Simulation summary

## In5GaP3Sb3 (P3m1), -1.2% uniaxial strain along [0001]
PET-MAD-S 1.6 (machine-learned potential) results
mean atomic volume: 29 Å³/atom

## SrNi₄O₈ (R-3m)
GGA-PBEsol results
mean atomic volume: 12 Å³/atom

## SiGeSb₂Se₆ (R-3), R-3 ordering, 0% unlike pairs
MACE-MPA-0+D3(BJ) (machine-learned potential) results
mean atomic volume: 26 Å³/atom

## Mg₇MnO₈ (P4/mmm), +0.5% [110] uniaxial strain
GGA-PBEsol results
mean atomic volume: 10 Å³/atom

## LiCa2AgCl6 (R3), +2% biaxial strain in the (0001) plane
optPBE-vdW results
mean atomic volume: 26 Å³/atom

## magnesium tetraboride (MgB₄) (Pnma)
GGA-PBEsol results
mean atomic volume: 9 Å³/atom
experimental value: volume 9.04 Å³/atom (diffraction)

## AlInSi₂O₆ (P312)
MACE-MPA-0+D3(BJ) (machine-learned potential) results
mean atomic volume: 13 Å³/atom

## Rb3RhH6 (Fm-3m)
DFT-LDA results
mean atomic volume: 15 Å³/atom

## WS2 (P-6m2)
r2SCAN+D3(BJ) results
mean atomic volume: 18 Å³/atom
experimental value: WS2 (R3m): volume 17.74 Å³/atom (diffraction)

## Hf₂PdSi₂ (C2/m)
PET-OMat-S (machine-learned potential) results
mean atomic volume: 17 Å³/atom

## MnPd₆Au₂ (C2/m)
MACE-MPA-0 (machine-learned potential) results
mean atomic volume: 16 Å³/atom

## Rh₃NiGa₂ (P-3m1), -2% [1-100] uniaxial strain
GGA-PBEsol results
mean atomic volume: 13 Å³/atom

## stannite CZGeSe (I-42m), under biaxial strain of -1% in the (100) plane
DFT-LDA results
mean atomic volume: 21 Å³/atom
experimental value: unstrained Cu2ZnGeSe4 (I-42m): volume 21.73 Å³/atom (diffraction)

## Ge4S5Te3 (P3m1)
r2SCAN+D3(BJ) results
mean atomic volume: 22 Å³/atom

## BaCu₂P₂ (P4/nmm), under biaxial strain of +3% in the (001) plane
MACE-MPA-0 (machine-learned potential) results
mean atomic volume: 19 Å³/atom

## Ba3ZrTi2O9 (Pmm2), at 6 GPa
PET-OMat-S+D3(BJ) (machine-learned potential) results
mean atomic volume: 13 Å³/atom

## Cd₃Hg₂S₄Te (Imm2)
r²SCAN results
mean atomic volume: 27 Å³/atom

## IrPt₄Al₅ (P4/mmm)
HSEsol results
mean atomic volume: 14 Å³/atom

## Cu₂ZnSiS₂Te₂ (C2)
r²SCAN results
mean atomic volume: 22 Å³/atom

## LiBaBiICl₅ (P1)
r²SCAN results
mean atomic volume: 32 Å³/atom

## In₄NSb₃ (R3m)
MACE-MPA-0 (machine-learned potential) results
mean atomic volume: 31 Å³/atom

## BeCd2HgS4 (I-42m)
HSE results
mean atomic volume: 22 Å³/atom

## RbNa5As2 (Immm), +1% biaxial strain in the (010) plane
HSE results
mean atomic volume: 33 Å³/atom

## CuSnSb (P3m1)
GGA-PBEsol results
mean atomic volume: 22 Å³/atom